Calculated properties

| Crystal | Symmetry | System | Functional | Remark | Result | measured |
|---|---|---|---|---|---|---|
| Eu-Mg-Pd compound EuMgPd | Pnma | - | r²SCAN | the magnetic order is undecided | magnetic moment 2.37 μ_B/atom | - |
| Mg-Pd-Pt compound MgPd14Pt | P4/mmm | - | r²SCAN | - | enthalpy of formation -0.14 eV/atom | - |
| La-Pd-Cu compound La3Pd2Cu3 | P-62m | - | r²SCAN | - | calculated density 7.76 g/cm³; energy relative to competing phases 98 meV atom⁻¹; energy of cohesion 4.37 eV/atom; N(EF) 0.55 per eV per atom | - |
| niobium vanadium carbide Nb2VC2 | C2/m | (101) surface | GGA-PBEsol | - | surface energy 2.50 J/m^2 | - |
| calcium lanthanum nitride CaLa4N4 | I4/m | (101) surface | GGA-PBEsol | - | surface energy 0.70 J/m^2 | - |
| Cd2 Ge1 S4 | I-42m | - | r²SCAN | - | shear elastic modulus 14 GPa; Young's modulus of elasticity 37 GPa | - |
| Er-Zr-Ir compound ErZr3Ir2 | Fd-3m | - | r²SCAN | - | enthalpy of formation -0.66 eV/atom | - |
| barium tin sulfide BaSn3S4 | Pm | neutral Sn monovacancy | r²SCAN+rVV10 | - | change in net spin moment caused by a single vacancy 0.00 μB | - |
| Mg-Rh compound MgRh3 | Imm2 | - | GGA-PBEsol | - | enthalpy of formation -0.23 eV/atom | - |
| zinc manganese titanium oxide ZnMnTi2O6 | R3 | (0001) surface | r²SCAN+U | - | surface energy 0.81 J/m^2 | - |
| Ta-Al compound Ta3Al | Pm-3n | - | r²SCAN+rVV10 | - | bulk modulus B 189 GPa | - |
| SnC6P2H18Cl4 (100) surface | P21/c | - | r²SCAN+rVV10 | - | surface energy 0.11 J/m^2 | - |
| Hg3 S2 Te1 | Cc | - | HSE | - | enthalpy of formation -0.24 eV/atom | - |
| Bi3ScS6 | P21/m | no spin | r²SCAN | - | calculated density 6.07 g/cm³; energy of cohesion 3.66 eV/atom | - |
| orthorhombic ZnAs | - | - | G0W0@r²SCAN | - | bandgap calculated with G0W0 0.88 eV | band gap 0.9 eV (diffuse reflectance) |
| Zn2SiO4-III | Pnma | - | HSE06 with spin-orbit coupling where it matters, at 300 K | - | density of states effective mass for electrons mde with the HSE06 hybrid functional 0.39 m0 | - |
| Y-Ni-Ga compound Y2NiGa | P21/m | - | r²SCAN+rVV10 | - | calculated density 5.89 g/cm³; energy relative to competing phases 42 meV atom⁻¹; energy of cohesion 4.68 eV/atom; N(EF) 0.67 per eV per atom | - |
| Ge1 In2 N4 Zn1 | Pc | - | the study of doping limits (r²SCAN+rVV10, against HSE06's band edges) | - | lowest Fermi level attainable by p-type doping, referenced to the VBM 1.20 eV; upper limit of the Fermi level under n-type doping, measured down from the CBM -1.19 eV; doping limit (lesser of n-type and p-type) -1.19 eV | - |
| Lu3Al5O12 | Ia-3d | - | r²SCAN | - | shear elastic modulus 116 GPa; Young's modulus of elasticity 291 GPa | shear modulus 115 GPa (single crystal, from single-crystal elastic constants), Young's modulus 287 GPa (single crystal, from single-crystal elastic constants) |
| strontium indium nitride Sr2InN | Cmcm | - | r²SCAN | - | enthalpy of formation -0.65 eV/atom | - |
| scandium zinc sulfide Sc4ZnS2 | Cmcm | (011) surface | r²SCAN | - | surface energy 1.22 J/m^2 | - |
| bismuth indium telluride BiIn2Te3 | Immm | interstitial H | r²SCAN+rVV10 | - | Eb of one added H atom -0.91 eV; ΔV on adding one H atom 10.0 Å3; net spin moment change of the simulation cell after inserting one hydrogen atom 0.00 μB | - |
| cobalt zirconium chloride CoZr6Cl15 | Im-3m | - | HSE | - | computed smallest direct band-gap energy Eg,dir 1.82 eV; computed E_gap with SO coupling 1.79 eV | - |
| calcium niobium nitride CaNb2N4 | Pnma | - | r²SCAN | - | calculated density 5.58 g/cm³; energy relative to competing phases -36 meV atom⁻¹; energy of cohesion 6.13 eV/atom | - |
| Cu3 Mg2 O6 Sb1 | R-3c | - | r²SCAN+U, scaled to measurement | - | r2SCAN+U-derived photon energy of Mn(II) emission 1.61 eV | - |
| aluminum bismuth phosphide Al2BiP | I-42d | interstitial O | the study of a defect (r²SCAN+rVV10, against HSE06's band edges) | - | mid-gap defect formation energy in the most favourable chemical-potential limit 3.01 eV; ΔEf of the interstitial (EF at mid-gap, μ of the pure element) -2.61 eV | - |
| zirconium tungsten carbide Zr3WC4 | Pm-3m | - | r²SCAN | - | enthalpy of formation -0.67 eV/atom | - |
| barium lead titanium oxide BaPbTi2O6 | Amm2 | - | r²SCAN | - | enthalpy of formation -2.98 eV/atom | - |
| magnesium chromium oxide MgCrO4 | I41/a | (105) surface, without spin polarization | r²SCAN | perhaps lowered by a distortion | surface energy 0.29 J/m^2 | - |
| Y-Cu compound Y3Cu11 | Immm | - | r²SCAN | - | calculated density 7.41 g/cm³; energy relative to competing phases 28 meV atom⁻¹; energy of cohesion 4.12 eV/atom; N(EF) 0.49 per eV per atom | - |
| ordered Cd0.75Zn0.25Te | I-42m | - | r²SCAN | - | volume 33.4 Å^3/atom | - |
| Ti-Ni-Zn compound TiNi6Zn | Cmmm | (001) surface | r²SCAN | - | surface energy 2.20 J/m^2 | - |